{"formula": "MnB₄", "sg": "Pnnm", "xc": "r²SCAN+SOC", "net magnetic moment μ [μ_B/atom]": 0.13}
{"formula": "BaSr₂NiO₄", "sg": "C2/c", "xc": "GAM", "net magnetic moment μ [μ_B/atom]": 0.25}
{"formula": "WFe2Ni", "sg": "P4/mmm", "case": "at 5 GPa", "xc": "PBEsol", "net magnetic moment μ [μ_B/atom]": 0.00}
{"formula": "VCl₂", "sg": "C2/m", "xc": "r²SCAN+D3(BJ)-ATM", "net magnetic moment μ [μ_B/atom]": 0.00}
{"formula": "W₂Cr₃Fe", "sg": "Amm2", "xc": "MS1", "net magnetic moment μ [μ_B/atom]": 0.36}
{"formula": "NiCo₄Pd", "sg": "P2/m", "xc": "HSE06", "net magnetic moment μ [μ_B/atom]": 1.60}
{"formula": "NaMoIn₂F₆", "sg": "Fm-3m", "xc": "optB86b-vdW", "net magnetic moment μ [μ_B/atom]": 0.30}
{"formula": "PdNi₂AgCu₂", "sg": "Cmmm", "xc": "HSE03", "net magnetic moment μ [μ_B/atom]": 0.32}
{"formula": "CuAuF₄", "sg": "C2/m", "xc": "rVV10", "net magnetic moment μ [μ_B/atom]": 0.00}
{"formula": "FeCo₂Pb", "sg": "Fm-3m", "xc": "PBEsol+SOC", "net magnetic moment μ [μ_B/atom]": 1.42}
{"formula": "ZrNb₂MoS₈", "sg": "P3m1", "xc": "r2SCAN", "net magnetic moment μ [μ_B/atom]": 0.13}
{"formula": "LaNiBi", "sg": "P6₃/mmc", "case": "at the lattice parameters of LaNiSb", "xc": "WC", "net magnetic moment μ [μ_B/atom]": 0.00}
{"formula": "V4GeTe8", "sg": "F-43m", "xc": "LDA", "net magnetic moment μ [μ_B/atom]": 0.32}
{"formula": "ilmenite NiTiO3", "sg": "R-3", "case": "-1% uniaxial strain along [0001]", "xc": "HSE06", "remark": "not the ground state", "net magnetic moment μ [μ_B/atom]": 0.40, "experiment": "unstrained NiTiO3 (R-3): saturation moment per atom 0.446 μB (in a saturating field, 1.5 K, pulsed-field magnetisation)"}
{"formula": "TaPd2Ni", "sg": "P4/mmm", "case": "-1.2% biaxial strain in the (001) plane", "xc": "r2SCAN", "net magnetic moment μ [μ_B/atom]": 0.20}
{"formula": "L12 MnPt₃", "sg": "Pm-3m", "xc": "OFR2", "net magnetic moment μ [μ_B/atom]": 1.06, "experiment": "saturation moment per atom 1.01 μB (Cu3Au type, 0 K, ordered state)"}
{"formula": "VPt₂S₅Se", "sg": "P3m1", "xc": "r²SCAN+D3(BJ)", "net magnetic moment μ [μ_B/atom]": 0.12}
{"formula": "CaTiF5", "sg": "C2/c", "xc": "HLE17", "net magnetic moment μ [μ_B/atom]": 0.14}
{"formula": "omega-Fe", "sg": "P6/mmm", "xc": "PBEsol", "remark": "doubtful", "net magnetic moment μ [μ_B/atom]": 0.50, "experiment": "Fe (Im-3m): saturation moment per atom 2.22 μB (bulk)"}
{"formula": "DyPtBi", "sg": "F-43m", "xc": "HSE06", "net magnetic moment μ [μ_B/atom]": 1.67}
{"formula": "TiCuZn", "sg": "P4mm", "case": "on the lattice of TiRhZn", "xc": "r²SCAN+rVV10", "net magnetic moment μ [μ_B/atom]": 0.29}
{"formula": "HfCo₂Ag", "sg": "P4/mmm", "xc": "LDA", "net magnetic moment μ [μ_B/atom]": 0.18}
{"formula": "CrCo₅", "sg": "P4/mmm", "xc": "PBEsol", "net magnetic moment μ [μ_B/atom]": 1.09}
{"formula": "Ge₂NiF₆", "sg": "P-3", "xc": "SCAN0", "net magnetic moment μ [μ_B/atom]": 0.22}
{"formula": "Pt2NiGa", "sg": "P4/mmm", "case": "+4.5% shear strain between [001] and [100]", "xc": "HSE12s", "remark": "doubtful: the cells may be in different spin or electronic states, so their differences needn't come from the stated change", "net magnetic moment μ [μ_B/atom]": 0.42}
{"formula": "ZrCo₄Cu", "sg": "F-43m", "xc": "LDA", "net magnetic moment μ [μ_B/atom]": 0.60}
{"formula": "hexagonal Mn3Sn", "sg": "P63/mmc", "xc": "r2SCAN", "net magnetic moment μ [μ_B/atom]": 2.80}
{"formula": "MgMoF6", "sg": "R-3", "xc": "LDA", "net magnetic moment μ [μ_B/atom]": 0.25}
{"formula": "Co₃NCl₂I", "sg": "Pm", "xc": "LDA", "net magnetic moment μ [μ_B/atom]": 0.49}
{"formula": "Fe₂CoPt₆Ni₃", "sg": "C2/m", "xc": "r2SCAN", "net magnetic moment μ [μ_B/atom]": 1.17}
{"formula": "GdCu2In", "sg": "Fm-3m", "xc": "AM05", "net magnetic moment μ [μ_B/atom]": 1.77}
{"formula": "alpha-Sr2VO4", "sg": "I4/mmm", "xc": "PBEsol", "net magnetic moment μ [μ_B/atom]": 0.12}